First-principles data

Formula & Symmetry & Case & Theory & Remark & Result & measured \\
\hline
TiRh2Sn & I4/mmm & - & AM05 & - & formation energy from the elements -0.8 eV/atom & - \\
PdAl$_2$ & Fm-3m & +2.4% biaxial strain in the (001) plane & PBEsol & - & calculated energy gap 0.0 eV & - \\
CsRbTe & P4/nmm & +1.5% biaxial strain in the (001) plane & r²SCAN & - & lattice parameter a 6.279 Å; unit-cell parameter c 8.652 Å; mass density 3.368 g/cm³; average distance from each atom to its closest neighbor 3.791 Å; minimum first-shell distance around Rb 3.744 Å; first-shell Rb bond distance (max.) 3.744 Å & - \\
NiPtCuAl & Pmmm & - & SevenNet-l3i5 (machine-learned potential) & - & Hill-averaged shear modulus G$_H$ 59.71 GPa; modulus of elasticity (Hill average) 161.1 GPa; isotropic Poisson ratio (VRH) 0.349; longitudinal sound velocity v$_l$ (polycrystalline) 4.839 km/s; transverse acoustic velocity v$_T$ in polycrystalline form 2.332 km/s; θ$_D$^el 331.8 K & - \\
Li$_3$PTe$_4$ & I-43m & - & HSE06 & - & N(E) within ~0.2 eV of E$_F$ 0.045 states/eV per atom & - \\
HfCoZn & Cmcm & - & PBEsol & - & N(E) within ~0.2 eV of E$_F$ 0.534 states/eV per atom & - \\
Sr$_4$PoS$_3$ & Pm-3m & - & MGGAC & - & calculated energy gap 2.9 eV & - \\
HfSe2 & R-3m & - & optB88-vdW & - & atomic volume 26 Å³ per atom & - \\
AuRhIn$_2$ & P4/mmm & - & vdW-DF3-opt1 & - & formation energy from the elements -0.2 eV/atom & - \\
MnFe2 & Cmcm & +2.4% biaxial strain in the (100) plane, other dimensions held & r²SCAN & - & N(E) within ~0.2 eV of E$_F$ 1.226 states/eV per atom; E(ε) − E(0) 26.29 meV/atom; mean in-plane normal stress in the tension-positive convention 16.34 GPa & - \\
IrO$_2$ & P4$_2$/mnm & +2.25% shear strain between [100] and [001] & HSE06 & without LO-TO splitting & highest-frequency Γ mode without LO–TO splitting 770 cm-1 & unstrained IrO2 (rutile, P42/mnm): highest zone-centre phonon = 752 cm⁻¹ (A1g, highest of Raman-active modes only, Raman scattering) \\
MgHgTe2 & Pmn21 & - & rSCAN & - & atomic volume 35 Å³ per atom & - \\
AgCuBi & I4mm & - & PBEsol & - & formation energy from the elements 0.2 eV/atom & - \\
zincblende HgS & - & - & MS1 & - & atomic volume 26 Å³ per atom & volume = 25.05 Å³/atom (diffraction) \\
Ti$_2$TaAl$_5$ & Pmmm & - & r²SCAN & - & bulk modulus B$_0$ 129 GPa & - \\
TaNb$_3$ & P4/nmm & - & SevenNet-0 (machine-learned potential) & - & atomic volume 18 Å³ per atom & - \\